[GW (G0W0 from HSE06)] monoclinic KTlIn2Cl4 (space group P2/m, No. 10), on the lattice of RbTlIn2Cl4: calculated band gap = 3.72 eV
[HSE06] cubic NiZrF6 (space group Fm-3m, No. 225), -1.5% biaxial strain in the (001) plane: highest spin magnetic moment among all atomic sites = 1.812 μB, E(ε) − E(0) = 5.555 meV atom⁻¹, average in-plane stress (σxx + σyy)/2 (tensile > 0) = -3.853 GPa
[MACE-MPA-0 (machine-learned potential)] triclinic Zr5Sn3O16 (space group P1, No. 1): V/N = 11.6 A^3/atom
[HSE06] orthorhombic ZrTa2C3 (space group Immm, No. 71) (remark: without LO-TO splitting): highest Γ-point phonon frequency = 654 cm-1
[PBEsol] tetragonal Cu2ScAlS4 (space group I-42m, No. 121): static k value = 10.8
[PBEsol] rhombohedral Nb2TaMo4 (space group R3m, No. 160): bulk elastic modulus = 242 GPa
[HSE06+D3(BJ)] orthorhombic Sn4N4At3Br (space group Fmm2, No. 42): calculated smallest direct gap = 1.232 eV
[PBEsol+D3(BJ)] trigonal BaBi2O6 (space group P-31m, No. 162): minimum optical phonon frequency ω_min at the Γ point (imaginary modes negative) = 76.46 cm-1
[r²SCAN+D3(BJ)] 3R-WS2 (space group R3m, No. 160), at 2 GPa (remark: without LO-TO splitting): highest Γ-point phonon frequency = 442 cm-1 [experimental value: WS2 (P63/mmc) at ambient pressure: highest zone-centre phonon = 438.3 cm⁻¹ (powder, 300 K, infrared reflectance)]
[PBEsol] tetragonal Sr2CoO2Cl2 (space group I4/mmm, No. 139): formation enthalpy = -2.14 eV/atom
[r2SCAN] cubic VWNbRu (space group F-43m, No. 216), on the lattice of VWMoRu (remark: doubtful): Fermi velocity averaged over the Fermi surface = 2.838 10⁵ m/s
[HSE06] trigonal PtTi2S3Se3 (space group P3m1, No. 156) (remark: doubtful: it includes the strain energy of another functional's geometry): formation enthalpy = -1.05 eV/atom